DFT results

Mg2HgZnS4 in No. 121; evGW0; calculated VBM–CBM gap 3.48 eV
Lu2Rh9B6 in No. 191, (10-11) facet; r²SCAN; specific surface energy 2.14 J/m2
SrB4 in No. 127, (100) facet; r2SCAN+rVV10; specific surface energy 1.98 J/m2
1:2 ordered perovskite barium calcium niobate, (11-20) facet; r²SCAN; specific surface energy 1.07 J/m2
BiGa3Se2 in No. 139; r2SCAN+rVV10; average volume per atom 22.4 Å³ per atom
Ti6Al2O in No. 225; r²SCAN; incompressibility 143 GPa
Fe7Ni5 in No. 65; r²SCAN; mass per unit volume 8.35 g/cm^3; formation energy ΔEcp relative to the most competing phases 34 meV per atom; cohesion energy 4.72 eV per atom; density of states at the Fermi energy 0.65 per eV per atom
ordered MgTe0.25Se0.75 in No. 160, V_Se^×, Se-rich limit; r2SCAN+rVV10; formation energy 4.59 eV
GdAlF6 in No. 225; an estimate of Ce³⁺'s light (r2SCAN+U ΔSCF and a learned potential's force constants, scaled to measurement); estimated Eem (Ce³⁺, 5d→4f) 4.39 eV
Be8Cd7PbSn16P32 in P-4, (100) surface; r²SCAN; specific surface energy 0.80 J/m2
silicon diselenide in No. 122; r2SCAN+rVV10; average volume per atom 25.6 Å³ per atom; vs expt.: SiSe2 (Ibam): volume = 28.28 Å³/atom (diffraction)
HfRe2 in No. 194, (11-20) facet; r²SCAN; specific surface energy 3.11 J/m2
TiIr2 in No. 141; r²SCAN; vF (rms) 4.46 10⁵ m/s; a-axis plasma energy ħω_p 5.31 eV; Drude plasma frequency for E ∥ b 5.31 eV; plasma energy along the c direction 2.82 eV
Ba7SrLa16Cu4Pt4O40 in No. 12; r2SCAN+U (remark: the magnetic order is undecided); net spin moment 0.06 μB/atom
AcAgBi2 in No. 129; r2SCAN+rVV10; incompressibility 58 GPa
LiSc2O3 in C2/m, (131) surface; r²SCAN (remark: on (131), with the saddle 0.05 eV below the gas); ΔE‡_diss from H2(g) (r²SCAN) 0 eV
Rh2TaGa in No. 139; r²SCAN; formation energy per atom -0.72 eV per atom
tetragonal spinel manganese orthotitanate; r2SCAN+U; incompressibility 156 GPa
beta-Pd2As; r²SCAN; average volume per atom 15.6 Å³ per atom; vs expt.: Pd2As (Cmc21): volume = 14.98 Å³/atom (diffraction)
AlGeTe3 in No. 162; G0W0 from r2SCAN; calculated fundamental band gap from G₀W₀ 1.89 eV
BaGaN in C2/m, (11-2) surface; r²SCAN; specific surface energy 0.55 J/m2
Mg3ZnSe4 in P-43m; r2SCAN+rVV10; calculated Eg^dir 2.79 eV
CsCl-type TmCd in No. 221, (110) facet; r²SCAN; specific surface energy 1.15 J/m2
CrMo17N36 in R3m, (11-20) surface, no spin; r²SCAN; vacuum work function 3.31 eV